{"compound": "Co3MoRu4", "space_group": "No. 35", "system": "under an applied pressure of 4.5 GPa", "method": "PBEsol", "total magnetic moment per atom [μ_B/atom]": 0.14}
{"compound": "CrMnO6Ti", "space_group": "No. 149", "method": "PBEsol", "remark": "not the ground state", "calculated electronic band gap [eV]": 0.00}
{"compound": "Bi2S3", "space_group": "No. 166", "lab value": "Bi2S3 (Pnma): volume 25.11 Å³/atom (diffraction)", "method": "r2SCAN", "volume per atom [Å^3/atom]": 24.5}
{"compound": "In4NPSb2", "space_group": "No. 160", "system": "(0001) in-plane biaxial strain of +1.5%", "method": "MACE-MPA-0 (machine-learned potential)", "volume per atom [Å^3/atom]": 28.6}
{"compound": "CaNbS3", "space_group": "No. 221", "method": "r2SCAN+SOC", "calculated electronic band gap [eV]": 0.00}
{"compound": "Sr3HfTiO7", "space_group": "I4mm", "system": "+1.5% biaxial strain in the (110) plane", "method": "PBEsol", "strain energy [meV/atom]": 4.969, "direction-averaged in-plane stress σ_ip (positive for tension) [GPa]": 3.939}
{"compound": "As3B5PSb", "space_group": "No. 160", "system": "(0001) in-plane biaxial strain of -0.5%", "method": "MACE-MPA-0 (machine-learned potential)", "volume per atom [Å^3/atom]": 14.2}
{"compound": "Ag2InSbSe4", "space_group": "Cccm", "method": "PBEsol", "average DOS within approximately ±0.4 eV of the Fermi level [states/eV per atom]": 0.252, "energy relative to the ordered I-4m2 structure [meV/atom]": -9.455}
{"compound": "CdLa2MnO6", "space_group": "R3", "system": "R3 order with 71% unlike pairs", "method": "HISS", "calculated electronic band gap [eV]": 4.46}
{"compound": "HfPdSc2", "space_group": "No. 123", "method": "MS2", "average DOS within approximately ±0.2 eV of the Fermi level [states/eV per atom]": 1.123, "avg. Fermi velocity v_F [10⁵ m/s]": 2.924}
{"compound": "Cr2Ga2Lu", "space_group": "No. 139", "method": "PBEsol", "average DOS within approximately ±0.2 eV of the Fermi level [states/eV per atom]": 0.581, "maximum atom-resolved spin moment [μ_B]": 2.133}
{"compound": "Bi2In4SSe", "space_group": "No. 119", "method": "r2SCAN+D3(BJ)", "volume per atom [Å^3/atom]": 26.8}